formula  symmetry  system  expt.  theory  remark  magnetic moment [μB/atom]
Fe3Ni3Pt2  P4mm  -  -  WC  -  1.34
BaBi2Ni2O7  R32  -  -  PBE+U  -  0.00
BePr3PSe4  P-43m  at 2 GPa  -  GGA-PBEsol  -  0.67
MnO6Sr2Ti  P4/mmm  lattice fixed to that of Ca2TiMnO6  -  GGA-PBEsol  -  0.30
CoAl (cobalt aluminide)  P63/mmc  ferromagnetic order  -  r²SCAN  -  0.44
Co3Pd2  I4/mmm  spins alternating (110) planes  -  LDA  -  0.00
K6MnTe4  P63mc  ferromagnetic order  -  GGA-PBE  -  0.45
Fe2Co2PdPtMnNi  R3m  at 6 GPa  -  GGA-PBE  -  1.72
O9RuSr3TiZr  P3m1  -  -  GGA-PBEsol  -  0.13
Sr2RuNbO6  C2/m  -2% uniaxial strain along [010]  -  GGA-PBEsol  -  0.10
LaFeO3 (lanthanum orthoferrite)  Imma  at 3 GPa  LaFeO3 (orthorhombic perovskite, Pnma) at ambient pressure: saturation moment per atom = 0.0088 μB (single crystal, in a saturating field, weak ferromagnetic moment of canted antiferromagnet, bulk)  GGA-PBEsol  -  0.56
Co5Y  P6/mmm  -  saturation moment per atom = 1.283 μB (powder, 4.24 K, magnetization in fields up to 70 kOe)  GGA-PBEsol  -  1.18
AlCoCuNi  P4mm  lattice fixed to that of IrNiCuAl  -  LAK  -  0.52
EuTiO3 (ETO)  Pm-3m  at 12 GPa  EuTiO3 (perovskite, slightly tetragonal at low temperature, I4/mcm) at ambient pressure: saturation moment per atom = 1.346 μB (powder, SQUID magnetometry)  SCAN  -  1.39
AuTi  Pm-3m  lattice fixed to that of TiPd  -  GGA-PBE  -  0.36
F11LiMnSn2  C2/m  -  -  r²SCAN  -  0.33
CsCl-type cobalt monosilicide  -  -  -  GGA-PBE  -  0.30
CeLaSb2Te2  P4mm  uniaxially strained by -1.5% along [100]  -  PBE+D3  -  0.10
Ca4Cr7O16  Fmm2  -  -  r²SCAN  -  0.00
CrSb2 (chromium diantimonide)  Fdd2  +1.5% (010) biaxial strain  unstrained CrSb2 (I4/mcm): saturation moment per atom = 0.4 μB (saturation moment)  r²SCAN  -  0.00
Fe4Co3Ni  P4/mmm  -  -  PW91  -  2.12
FeCo2Pt2  I4/mmm  on the lattice of FeCo2Ni2  -  TPSS  -  1.19
Mn2PdZn  P4/mmm  -1.2% (001) biaxial strain  -  GGA-PBEsol  not the ground state  1.93
MoReSSe3  P3m1  -  -  r2SCAN+rVV10  -  0.15
Ba2CoO5Sc  Imma  -  -  PBE+U  -  0.00
rutile molybdenum dioxide  -  -  -  PW91  -  0.64
ClINi  -  nanosheet  -  GGA-PBE  -  0.66
SrRuO3 (SRO)  Pnma  strained +1.5% in shear between [010] and [001]  SrRuO3 (Pnma): net moment = 0.324 μB/atom (roughly, extrapolated to 0 K, by SQUID magnetometry, on a single crystal)  GGA-PBEsol  -  0.38
CuHf  Pm-3m  -  -  GGA-PBEsol  doubtful  0.19
Co2Ag3Al  P2/m  on the lattice of Co2Ag3Cu  -  GGA-PBE  -  0.47
FeMnPt6  P4/mmm  -  -  GGA-PBE  -  1.10
AgCo3  Pmmm  lattice fixed to that of FeCo3  -  GGA-PBE  -  1.17